Calculated properties

In experiments on LiMgPdSn (F-43m), the volume is 16.54 Å³/atom (diffraction). We ran DFT (PBEsol) on LiMgPdSn in F-43m and found that its cell volume per atom is 16.6 Å3/atom. Experimentally, CdTe (F-43m) has a volume of 34.01 Å³/atom (diffraction). We ran AM05 on zinc-blende CdTe in F-43m and found that its cell volume per atom is 34.7 Å3/atom. When Ti3AlC in Pm-3m is calculated with DFT-LDA, the cell volume per atom is 13.8 Å3/atom. When orthorhombic ZrTi$_{3}$N$_{4}$ in Cmmm is calculated with DFT-LDA, the cell volume per atom is 9.7 Å3/atom. As measured, unstrained Au (Fm-3m) has a volume of 16.88 Å³/atom (293 K, diffraction). We ran EAM (force field) on fcc Au (-1.5% (110) biaxial strain) and found that its cell volume per atom is 16.8 Å3/atom. Measurements on unstrained MoP (P-6m2) find a volume of 14.35 Å³/atom (diffraction). When WC-type MoP (-1.5% strain applied along the [1-100] axis) is calculated with DFT-LDA, the cell volume per atom is 13.9 Å3/atom. We ran SCAN on rhombohedral GeSi$_{3}$ in R3m and found that its cell volume per atom is 20.6 Å3/atom. When rhombohedral BeZnSe$_{2}$ in R3m (+0.5% (0001) biaxial strain) is calculated with PET-MAD-S 1.6 (machine-learned potential), the cell volume per atom is 20.1 Å3/atom.